* strontium bismuth oxide Sr₃Bi₄O₉ [#11]: HSE06 hybrid DFT calculated band gap 3.3 eV
* CaSn3F12 [P-1]: HSE06 hybrid DFT calculated band gap 4.9 eV
* potassium lead oxide K₂Pb₃O₄ [#1]: HSE06 hybrid DFT calculated band gap 2.2 eV
* sodium praseodymium oxide NaPrO₂ [#141]: HSE06 hybrid DFT (remark: 4f levels left out) calculated band gap 4.9 eV
* As₁₆P₂S₁₅Si₁₅ [#1]: G0W0 with spin-orbit coupling calculated band gap 1.0 eV
* F₅H₂O₇Y₇ [#12]: HSE06 hybrid DFT calculated band gap 4.5 eV
* hafnium nitride iodide (HfNI) [#59], start: r²SCAN: GW (G0W0 from r2SCAN) calculated band gap 3.4 eV
* rubidium silver phosphide Rb₅AgP₂ [#194]: HSE06 hybrid DFT calculated band gap 0.9 eV
* BNaO₄Si [#9]: HSE06 hybrid DFT calculated band gap 7.2 eV
* Ca₈Ge₁₅O₄₀Os [#6]: r2SCANh calculated band gap 1.7 eV
* Na3Ca2Th3F18 [Im-3m]: r2SCAN+rVV10 calculated band gap 1.6 eV
* Cl₂Hg₃Te₂ [#199]: HSE06 hybrid DFT calculated band gap 2.8 eV; vs expt.: band gap = 2.6 eV